First-principles data

HSEsol run on Sr2UCu2S5 (C2/m), (010) surface, 7.8 Å film finished: total magnetic moment per atom = 0.20 μB/atom
HSE12s run on MnFe2Pt (I4/mmm), (100) surface, 5.4 Å film (remark: not the ground state) finished: total magnetic moment per atom = 2.84 μB/atom
MS-PBEl run on orthorhombic TiHf2NbO8 (#65), (100) surface, 10.1 Å thick finished: total magnetic moment per atom = 0.08 μB/atom
r2SCAN+rVV10 run on ilmenite nickel titanate (remark: not the ground state) finished: total magnetic moment per atom = 0.40 μB/atom; vs measured: saturation moment per atom = 0.446 μB (in a saturating field, 1.5 K, pulsed-field magnetisation)